{"compound": "CuLiC2", "space_group": "P4/mmm", "method": "RPA@r²SCAN", "formation energy [eV per atom]": 0.2}
{"compound": "Be5CaP4", "space_group": "P-3m1", "method": "PBEsol", "formation energy [eV per atom]": -0.4}
{"compound": "AuCuS", "space_group": "Cmcm", "method": "MACE-MPA-0 (machine-learned potential)", "formation energy [eV per atom]": -0.1}
{"compound": "Fe2P-type Pd2Ge", "method": "LDA", "formation energy [eV per atom]": -0.6}
{"compound": "Ti5TaC4Si2", "space_group": "P3m1", "method": "PBEsol", "formation energy [eV per atom]": -0.9}
{"compound": "Sr3Ca3Pt3AgAu2", "space_group": "C2", "method": "r²SCAN+D3(BJ)", "formation energy [eV per atom]": -0.8}
{"compound": "TiAuCuZn", "space_group": "F-43m", "method": "r²SCAN+SOC", "formation energy [eV per atom]": -0.3}
{"compound": "Au2La2Mg2Si3Ge", "space_group": "C2", "method": "r²SCAN+SOC", "formation energy [eV per atom]": -0.7}
{"compound": "Al4InN5", "space_group": "I-4m2", "method": "MACE-MPA-0 (machine-learned potential)", "formation energy [eV per atom]": -1.1}
{"compound": "LuCuGe", "space_group": "P63mc", "method": "LDA", "formation energy [eV per atom]": -0.7}
{"compound": "Ga2VTi3N2", "space_group": "P3m1", "method": "MACE-MPA-0 (machine-learned potential)", "formation energy [eV per atom]": -1.1}
{"compound": "Hg3Zn3La2Si2", "space_group": "C2", "method": "SevenNet-0 (machine-learned potential)", "formation energy [eV per atom]": -0.4}
{"compound": "NbB2", "space_group": "R-3m", "method": "r2SCAN", "formation energy [eV per atom]": -0.3, "measured": "NbB2 (P6/mmm): formation enthalpy = -181 kJ/mol (298 K, direct synthesis calorimetry)"}
{"compound": "PtW", "space_group": "Pmma", "method": "PBEsol", "formation energy [eV per atom]": -0.3}
{"compound": "ZnSi3", "space_group": "P-6m2", "method": "RPA@r²SCAN", "formation energy [eV per atom]": 0.6}
{"compound": "Mg2Ca2Sr2AsP3", "space_group": "Cm", "method": "r2SCAN", "formation energy [eV per atom]": -1.3}